Benchmark for KVP2S7 (C2)

Volume: calculated: DFT (PBE) 25.42 Å³/atom; r2SCAN meta-GGA 24.26 Å³/atom | expt.: 23.32 Å³/atom (diffraction)